DFT results

formula & symmetry & case & lab value & theory & remark & calculated energy band gap [eV] \\
\hline
AlCu intermetallic & - & film, in (11-20) orientation,, ~8 Å thick ({110} of the parent cubic lattice), outermost Cu replaced by Rh & - & GGA-PBE & - & 0.0 \\
ordered Ga0.25Al0.75P0.25Sb0.5As0.25 & Pm & - & - & PBE0 & doubtful: the k-points may have missed a band edge, or a crossing of bands & 2.2 \\
N4 Na2 P1 Sb1 & I-4 & - & - & GW (G0W0@PBE) & - & 3.8 \\
AgIn intermetallic & P3m1 & (11-20)-oriented surface, 6.2 Å thick layer & - & rSCAN & - & 0.0 \\
rutile ZnF2 & P42/mnm & - & band gap 7.0 eV & GW (G0W0@PBEsol) & - & 7.1 \\
titanium niobium nitride (Ti2NbN3) & Immm & (001)-oriented surface, 9.1 Å thick layer & - & GGA-PBE & - & 0.0 \\
Bi1 Sb1 Se3 & Pnma & (100)-oriented surface, 11.6 Å thick layer & - & PBEsol+D3(BJ) & doubtful: the k-points may have missed a band edge, or a crossing of bands & 0.9 \\
platinum sulfide (PtS2) & P-3m1 & 2D form, layer count 3 & PtS2 (1T layered, P-3m1): band gap 1.03 eV (few layers, film, 3.8 nm, 77 K, STS) & GGA-PBEsol & - & 0.5 \\
C1 Ca1 N2 & R-3m & - & - & HSE06@PBE & - & 4.7 \\
monoclinic Ga2O3 & - & (100)-oriented surface, 17.9 Å thick layer & bulk Ga2O3 (β, C2/m): optical gap 4.7 eV (single crystal, (100) face, UV transmission) & GGA-PBE & - & 2.3 \\
indium tantalum vanadium oxide (In2TaVO8) & Amm2 & - & - & GGA-PBEsol & - & 3.3 \\
ordered AgGa0.5Al0.5O2 & P-3m1 & - & - & HSE06@PBE & - & 2.2 \\
ordered NaZn0.5Hg0.5As & P-4m2 & - & - & r²SCAN & doubtful: the gap is so narrow that the bands may be crossed or inverted & 0.1 \\
beta-Si3N4 & P63/m & (0001) surface, 7.3 Å film & bulk Si3N4 (amorphous): band gap 5.0 eV (stoichiometric) & PBE0@PBE & - & 4.0 \\
aluminum gallium magnesium oxide (AlGaMgO4) & R3m & - & - & HSEsol & - & 4.4 \\
diamond cubic Si & Fd-3m & (111) surface, 12.6 Å film, hydrogen-capped & bulk Si (crystalline, Fd-3m): band gap 1.1 eV & GGA-PBE & - & 1.0 \\